skutterudite Ir₂Se₃Sn₃ (R3̄), temperature: 300
functional: self-consistent phonons (a learned potential corrected by r2SCAN, on DFT's structure as the potential relaxed it when warm)
lowest static frequency in the superlattice at 300 K by SCPH in a potential corrected to r2SCAN: 41 cm⁻¹
static frequency of the softest mode that doubles the cell at 300 K by SCPH in a potential corrected to r2SCAN: 41 cm⁻¹
static frequency of the lowest optical mode at Γ at 300 K by SCPH in a potential corrected to r2SCAN: 57 cm⁻¹
anharmonicity σ at 300 K by SCPH in a potential corrected to r2SCAN: 0.16
volume at 300 K by SCPH in a potential corrected to r2SCAN: 23.11 Å³ per atom
vibrational free energy at 300 K by SCPH in a potential corrected to r2SCAN: -26.8 meV per atom

Ba₂HLaN₂ (P3̄m1), temperature: 300
functional: self-consistent phonons (a learned potential corrected by r2SCAN, on DFT's structure as the potential relaxed it when warm)
lowest static frequency in the superlattice at 300 K by SCPH in a potential corrected to r2SCAN: -21 cm⁻¹
static frequency of the softest mode that doubles the cell at 300 K by SCPH in a potential corrected to r2SCAN: -21 cm⁻¹
static frequency of the lowest optical mode at Γ at 300 K by SCPH in a potential corrected to r2SCAN: -19 cm⁻¹
static frequency of the lowest optical mode at Γ, if it's polar, at 300 K by SCPH in a potential corrected to r2SCAN: -19 cm⁻¹
anharmonicity σ at 300 K by SCPH in a potential corrected to r2SCAN: 0.44
volume at 300 K by SCPH in a potential corrected to r2SCAN: 22.06 Å³ per atom

Sr2La2N3H (R-3m), temperature: 300
functional: self-consistent phonons (a learned potential corrected by r2SCAN, on DFT's structure as the potential relaxed it when warm)
lowest static frequency in the superlattice at 300 K by SCPH in a potential corrected to r2SCAN: -22 cm⁻¹
static frequency of the softest mode that doubles the cell at 300 K by SCPH in a potential corrected to r2SCAN: -13 cm⁻¹
static frequency of the lowest optical mode at Γ at 300 K by SCPH in a potential corrected to r2SCAN: -22 cm⁻¹
static frequency of the lowest optical mode at Γ, if it's polar, at 300 K by SCPH in a potential corrected to r2SCAN: -22 cm⁻¹
anharmonicity σ at 300 K by SCPH in a potential corrected to r2SCAN: 0.32
volume at 300 K by SCPH in a potential corrected to r2SCAN: 19.45 Å³ per atom

Ir₃Sb₂Ta₃Zn (Imm2), temperature: 300
functional: self-consistent phonons (a learned potential corrected by r2SCAN, on DFT's structure as the potential relaxed it when warm)
lowest static frequency in the superlattice at 300 K by SCPH in a potential corrected to r2SCAN: 27 cm⁻¹
static frequency of the softest mode that doubles the cell at 300 K by SCPH in a potential corrected to r2SCAN: 54 cm⁻¹
static frequency of the lowest optical mode at Γ at 300 K by SCPH in a potential corrected to r2SCAN: 98 cm⁻¹
anharmonicity σ at 300 K by SCPH in a potential corrected to r2SCAN: 0.13
volume at 300 K by SCPH in a potential corrected to r2SCAN: 19.29 Å³ per atom
vibrational free energy at 300 K by SCPH in a potential corrected to r2SCAN: -25.2 meV per atom

H₄MgNa₂ (I4/mmm), temperature: 300
functional: self-consistent phonons (a learned potential corrected by r2SCAN+rVV10, on DFT's structure as the potential relaxed it when warm)
lowest static frequency in the superlattice at 300 K by SCPH in a potential corrected to r2SCAN: -115 cm⁻¹
static frequency of the softest mode that doubles the cell at 300 K by SCPH in a potential corrected to r2SCAN: -111 cm⁻¹
static frequency of the lowest optical mode at Γ at 300 K by SCPH in a potential corrected to r2SCAN: 112 cm⁻¹
anharmonicity σ, with zero-point motion, at 300 K by SCPH in a potential corrected to r2SCAN: 0.39
volume at 300 K by SCPH in a potential corrected to r2SCAN: 12.76 Å³ per atom
temperature from which it is stable by SCPH in a potential corrected to r2SCAN: 860 K

antiperovskite Ca₃OSn (Pm3̄m), temperature: 300
functional: self-consistent phonons (a learned potential corrected by r2SCAN, on DFT's structure as the potential relaxed it when warm)
lowest static frequency in the superlattice at 300 K by SCPH in a potential corrected to r2SCAN: 59 cm⁻¹
static frequency of the softest mode that doubles the cell at 300 K by SCPH in a potential corrected to r2SCAN: 74 cm⁻¹
static frequency of the lowest optical mode at Γ at 300 K by SCPH in a potential corrected to r2SCAN: 122 cm⁻¹
static frequency of the lowest optical mode at Γ, if it's polar, at 300 K by SCPH in a potential corrected to r2SCAN: 122 cm⁻¹
anharmonicity σ at 300 K by SCPH in a potential corrected to r2SCAN: 0.19
volume at 300 K by SCPH in a potential corrected to r2SCAN: 22.69 Å³ per atom
measured: volume 22.59 Å³/atom (diffraction)

Cs₂ILaO₆ (Fm3̄m), temperature: 300
functional: self-consistent phonons (a learned potential corrected by r2SCAN, on DFT's structure as the potential relaxed it when warm)
lowest static frequency in the superlattice at 300 K by SCPH in a potential corrected to r2SCAN: 52 cm⁻¹
static frequency of the softest mode that doubles the cell at 300 K by SCPH in a potential corrected to r2SCAN: 73 cm⁻¹
static frequency of the lowest optical mode at Γ at 300 K by SCPH in a potential corrected to r2SCAN: 102 cm⁻¹
anharmonicity σ at 300 K by SCPH in a potential corrected to r2SCAN: 0.21
volume at 300 K by SCPH in a potential corrected to r2SCAN: 16.76 Å³ per atom
vibrational free energy at 300 K by SCPH in a potential corrected to r2SCAN: 16.9 meV per atom

HScSiSr (P6̄m2), temperature: 300
functional: self-consistent phonons (a learned potential corrected by r2SCAN, on DFT's structure as the potential relaxed it when warm)
lowest static frequency in the superlattice at 300 K by SCPH in a potential corrected to r2SCAN: 51 cm⁻¹
static frequency of the softest mode that doubles the cell at 300 K by SCPH in a potential corrected to r2SCAN: 65 cm⁻¹
static frequency of the lowest optical mode at Γ at 300 K by SCPH in a potential corrected to r2SCAN: 133 cm⁻¹
static frequency of the lowest optical mode at Γ, if it's polar, at 300 K by SCPH in a potential corrected to r2SCAN: 133 cm⁻¹
anharmonicity σ at 300 K by SCPH in a potential corrected to r2SCAN: 0.28
volume at 300 K by SCPH in a potential corrected to r2SCAN: 21.26 Å³ per atom